Computed values

Experiment gives MgO (Fm-3m) a volume of 9.31 Å³/atom (296 K, diffraction).
Task: estimate the PBEsol result for magnesium oxide (MgO) (Fm3̄m).
Answer: V/N 9.3 Å3/atom

Task: estimate the PBEsol result for SiC₃O₈ (C2).
Answer: V/N 8.6 Å3/atom

In experiments on unstrained Cu3Pd (Pm-3m), the volume is 12.56 Å³/atom (diffraction).
Task: estimate the MEAM (force field) result for L12 Cu₃Pd (biaxially strained by -3% in the (001) plane).
Answer: V/N 11.8 Å3/atom

Q: What does r2SCAN give for ordered Ge₀.₇₅Sn₀.₂₅ (P2₁/m) (biaxially strained by +1.6% in the (001) plane)?
A: The V/N is 26.4 Å3/atom.

Task: estimate the LDA result for Pb4Mg4S7Se (Cm).
Answer: V/N 26.1 Å3/atom

Q: What does SevenNet-l3i5 (machine-learned potential) give for SnAl₂O₅ (P1̄) (biaxially strained by +1.6% in the (001) plane)?
A: The V/N is 11.1 Å3/atom.

When Rb2KVF6 (Fm-3m) is measured, the volume is 17.36 Å³/atom (diffraction).
Q: What does SevenNet-0 (machine-learned potential) give for Rb2KVF6 (Fm-3m)?
A: The V/N is 18.5 Å3/atom.

Task: estimate the PET-OMAD-S+D3(BJ) (machine-learned potential) result for BiSbS3 (P21/m).
Answer: V/N 23.3 Å3/atom

Q: What does PET-OMat-S (machine-learned potential) give for Y₂La₄O₉ (C2/m) (biaxially strained by -2.25% in the (001) plane)?
A: The V/N is 15.1 Å3/atom.

Q: What does rVV10 give for Ge2VBiS5 (P3m1) (at 3 GPa)?
A: The V/N is 20.6 Å3/atom.

In experiments on GeO2 (P3221), the volume is 13.54 Å³/atom (298 K, diffraction).
Q: What does PBE give for α-quartz germanium dioxide?
A: The V/N is 14.4 Å3/atom.

Task: estimate the MACE-MPA-0 (machine-learned potential) result for PdCuNa₄F₈ (P1̄) (biaxially strained by -1.6% in the (100) plane).
Answer: V/N 13.5 Å3/atom